First-principles data

PBE+D3(BJ) predicts that a neutral Mo vacancy in hexagonal ordered W0.5Mo0.5Se2 in No. 187 (24-atom cell, chemical potentials of the pure elements) has an E_form of 5.30 eV.

MACE-MPA-0+D3(BJ) (machine-learned potential) gives rhombohedral ordered LiTa0.5Nb0.5O3 in No. 146 a ΔH_f of -2.81 eV atom⁻¹.

HSE06@PBE gives the (11-20) surface of rhombohedral calcium carbodiimide in No. 166 (film thickness 5.6 Å) a calculated smallest direct gap of 3.773 eV.

HSE06@PBE predicts that an isolated sheet of Bi2GeTe4 (with +3% equibiaxial strain applied in the sheet plane) (remark: doubtful: the step to a band edge, which was taken from another method's bands, may not hold here) has a calculated widest gap in the density of states around E_F of 0.428 eV and a calculated occupied-unoccupied gap of 0.428 eV.

PBE+D3(BJ) predicts that an isolated sheet of β-indium(II) selenide (2L) has a mean nearest-neighbour (NN) spacing of 2.662 Å, a distance between the outermost atomic planes of 13.77 Å and an average spacing between adjacent layers of 8.391 Å.

MACE-MPA-0 (machine-learned potential) gives monoclinic ordered Mg0.5Zn0.5SiN2 in No. 7 an atomic volume of 10.7 Å3/atom.

SevenNet-0 (machine-learned potential) predicts that the (11-20) surface of trigonal BaO6SbTa in No. 149 (film thickness 8.1 Å) has a surface energy of 0.86 J/m².

HSE06 gives rhombohedral ordered In0.5Al0.5GaO3 in No. 146 a calculated energy gap of 4.12 eV.

rev-vdW-DF2 predicts that trigonal BGa5P6 in No. 156 has a calculated widest gap in the density of states around E_F of 0.494 eV and a calculated occupied-unoccupied gap of 0.494 eV.

TPSS gives CaMgMn3O8 in Cm (remark: doubtful) a CBM effective mass of 2.23 m₀.

In experiments on CrSb (P63/mmc), the ordered moment is 2.48 μB (for Cr, give or take 0.13, at 1.5 K, by neutron diffraction, on a single crystal). r2SCAN predicts that NiAs-type chromium monoantimonide has a density of electronic states g(E) within roughly 0.2 eV on either side of the Fermi level of 0.427 states/eV per atom, an average Fermi velocity of 4.792 10⁵ m/s and a largest local magnetic moment (spin contribution) of 3.203 μB.

Measurements on Ni3Sn (P63/mmc) find a formation enthalpy of -24.6 kcal/mol, or -0.267 eV/atom (MgCd3 type, 298 K). SevenNet-l3i5 (machine-learned potential) gives Ni3Sn in P63/mmc a ΔH_f of -0.21 eV atom⁻¹.